| Compound | Symmetry | Theory | Volume [Å³ per atom] | lab value |
|---|---|---|---|---|
| Tl2CoMnCl6 | P-1 | r²SCAN+U | 24.4 | - |
| SmCuCd | P-62m | r2SCAN meta-GGA | 21.5 | - |
| La3Ag3In8 | Immm | r2SCAN meta-GGA | 25.0 | - |
| Pd6Sn2Se | P-62m | r2SCAN meta-GGA | 16.7 | - |
| VPd12Au3 | P4/mmm | r2SCAN meta-GGA | 15.3 | - |
| GeAsTe2 | Pmmm | r²SCAN+rVV10 | 25.6 | - |
| Ti3Pd2Al | Cmmm | r2SCAN meta-GGA | 15.6 | - |
| Fe3Pt | Pmmm | r2SCAN meta-GGA | 13.0 | Fe3Pt (Pm-3m): volume 14.49 Å³/atom (diffraction) |
| Ag2Te | P212121 | r2SCAN meta-GGA | 23.1 | Ag2Te (P21/c): volume 22.56 Å³/atom (297 K, diffraction) |
| C16H19NO2 | C2 | r²SCAN+rVV10 | 8.8 | - |
| Y2IrCu | P4/mmm | r2SCAN meta-GGA | 20.2 | - |
| Cs3InI4 | Cmmm | r²SCAN+rVV10 | 52.5 | - |
| CaYAu2 | P4/mmm | r2SCAN meta-GGA | 23.0 | - |
| CaSnI | R-3m | r²SCAN+rVV10 | 35.1 | - |
| FeRh5Pt6 | Immm | r2SCAN meta-GGA | 14.4 | - |
| C23H32N4 | P1 | r²SCAN+rVV10 | 8.3 | - |
| Pd2CuGa | I4/mmm | r2SCAN meta-GGA | 13.7 | - |
| CrMoSiO6 | P42nm | r²SCAN+U | 9.6 | - |
| Mg3PtAg2 | P-3m1 | r2SCAN meta-GGA | 17.1 | - |
| La2Mg15In2 | R-3m | r2SCAN meta-GGA | 24.5 | - |
| MnCmGe2O7 | Cmme | r²SCAN+U | 11.8 | - |
| Ca2AgSb | Fm-3m | r²SCAN+rVV10 | 26.1 | - |
| Ti4WC4N | R-3m | r2SCAN meta-GGA | 10.0 | - |
| Eu2ThH8 | Immm | r2SCAN meta-GGA | 11.3 | - |
| Sc3Zn4Ga2 | C2/m | r2SCAN meta-GGA | 17.2 | - |
| Sc6RuSn2 | P-62m | r2SCAN meta-GGA | 22.5 | - |
| HfRh6Sn | P4/mmm | r2SCAN meta-GGA | 15.1 | - |
| K3Cu2PdBr9 | P-3m1 | r²SCAN+U+rVV10 | 26.7 | - |
| CrRu2Ir5 | Fmm2 | r2SCAN meta-GGA | 13.8 | - |
| Ba2Pt6GeB | R-3m | r2SCAN meta-GGA | 19.4 | - |
| Ba2Ni(OH)6 | P21/c | r²SCAN+U | 10.6 | volume 10.58 Å³/atom (298 K, diffraction) |
| Ti6Ir7Ga16 | Fm-3m | r2SCAN meta-GGA | 15.4 | - |